At the DFT (PBE) level, rhombohedral ordered GeSe₀.₂₅S₀.₇₅ (R3m) shows a lattice parameter a of 7.697 Å, a cell length c of 10.15 Å, a calculated density of 4.454 g/cm3 and a mean NN distance of 2.556 Å.
According to DFT (PBE), tetragonal Hf₂TaTiO₈ (P4̄m2) has a magnetic moment of 0.05 Bohr magnetons per atom.
According to EAM (force field), L12 Cu3Ag (Pm-3m) (+2% biaxial strain in the (001) plane, other dimensions held) has an energy difference ΔE with respect to the unstrained lattice of 9.591 meV per atom and a mean in-plane stress σ_∥ (positive = tensile) of 5.480 GPa.
According to DFT (PBE), C15 TaCo₂ has an electronic density of states near the Fermi level (within about 0.2 eV) of 1.378 states/eV per atom, a spin polarisation near the Fermi level of -25.69 % and a largest local magnetic moment (spin contribution) of 0.410 μ_B.
At the PET-MAD-S 1.6 (machine-learned potential) level, monoclinic SnSi₂ (Cm) shows a mean atomic volume of 24.6 Å3/atom.
According to DFT (PBE), rhombohedral AsIn₃O₆ (R3) has an effective mass of electrons of 3.76 m_0.
At the PBE+D3(BJ) level, monoclinic Nb₃MoS₅Se₃ (Cm) shows a mean bond length between the Nb site and its 6 nearest neighbours of 2.513 Å.
In experiments on Ni (Fm-3m), the volume is 10.94 Å³/atom (diffraction). At the MEAM (force field) level, Ni (Fm-3m) shows a mean atomic volume of 10.9 Å3/atom.
According to DFT (PBEsol), nickeline (NiAs) (P63/mmc) (at 5 GPa) has an electronic density of states near the Fermi level (within about 0.2 eV) of 0.554 states/eV per atom and a mean carrier speed at the Fermi energy of 5.419 10⁵ m/s.
According to SCAN, monoclinic La₃YO₆ (Pm) (-1.5% biaxial strain in (001), no Poisson relaxation) (remark: doubtful) has a hole effective mass m_h* harmonically averaged over directions of 1.613 m_0.
At the GFN1-xTB (tight binding) level, monoclinic ZrGeSi₄N₈ (Pm) (biaxial ε_∥ = -3.6%, (001) plane) shows an energy difference ΔE with respect to the unstrained lattice of 27.30 meV per atom and a mean in-plane stress σ_∥ (positive = tensile) of -10.62 GPa.
At the DFT (r2SCAN) level, orthorhombic ordered Sc₀.₆Al₀.₂Ga₀.₂N (Imm2) shows a mean atomic volume of 10.4 Å3/atom.